Formula	Space group	Case	lab value	Theory	Remark	Average volume per atom [Å3/atom]
NaNbO3	Pna21	-	NaNbO3 (Pbcm): volume 11.88 Å³/atom (diffraction)	LDA	-	11
Hg5S3SeTe	Imm2	-	-	r²SCAN	-	29
InAlN2	P3m1	+1.5% uniaxial strain along [0001]	-	GGA-PBE	-	13
BaPbTi<sub>2</sub>O<sub>6</sub>	Pmm2	-	-	GGA-PBE	-	14
nichromite (NiCr<sub>2</sub>O<sub>4</sub>)	-	ε_[001] = -0.75%, uniaxial	unstrained NiCr2O4 (Fd-3m): volume 10.24 Å³/atom (302 K, diffraction)	GGA-PBEsol	-	10
PbWO<sub>4</sub>	I4<sub>1</sub>/amd	-	PbWO4 (I41/a): volume 15.28 Å³/atom (diffraction)	PET-MAD-S 1.6 (machine-learned potential)	-	17
TaNbP2	Imm2	+3% biaxial strain in the (001) plane	-	GGA-PBEsol	-	16
Cd<sub>4</sub>HgTe<sub>5</sub>	R3m	-	-	GGA-PBEsol	-	34
Au<sub>3</sub>Ag<sub>3</sub>Sn<sub>2</sub>	Pmm2	at 10 gigapascals	-	revPBE	-	19
Cu<sub>6</sub>AsPO<sub>8</sub>	P23	-	-	SevenNet-l3i5 (machine-learned potential)	-	12
Sr2NbTiO6	P4/mmm	-	-	LDA	-	12
RuAl2	I4/mmm	at 5 GPa	-	PET-OMat-S (machine-learned potential)	-	14
TaVCN	R3m	-	-	PET-MAD-S 1.6 (machine-learned potential)	-	10
W<sub>4</sub>Se<sub>7</sub>Te	P3m1	(0001) biaxial strain, ε = +1%	-	PBE+D3(BJ)	-	21
VNbCN	R3m	-	-	PET-OMAD-S (machine-learned potential)	-	10
TaSi<sub>2</sub>	I4/mmm	-	TaSi2 (P6422): volume 14.47 Å³/atom (diffraction)	optB88-vdW	-	15
Hf<sub>2</sub>ZrS<sub>6</sub>	Immm	-	-	MACE-MPA-0 (machine-learned potential)	-	20
Ta3PtSi4	Pm	-1% biaxial strain in the (001) plane	-	MACE-MPA-0 (machine-learned potential)	doubtful: it relaxed to a cell whose proportions differ from the given one's by over 8%	15
Nb<sub>2</sub>CSi	R-3m	-	-	GGA-PBE	-	14
Sn	Pm-3m	-	Sn (I41/amd): volume 27.06 Å³/atom (298 K, diffraction)	PET-MAD-S 1.6 (machine-learned potential)	-	29
Bi<sub>2</sub>RuFeO<sub>6</sub>	R3	ε_[0001] = +3%, uniaxial	-	GGA-PBE	-	13
HfPtS<sub>4</sub>	P2/m	(100) biaxial strain, ε = +0.8%	-	PBE+D3(BJ)	-	20
TiO2(B)	C2/m	at 2 GPa	TiO2 (P42/mnm) at ambient pressure: volume 10.39 Å³/atom (300 K, diffraction)	Buckingham (force field)	-	12
HfZrSn2O8	P-4m2	-	-	GGA-PBEsol	-	14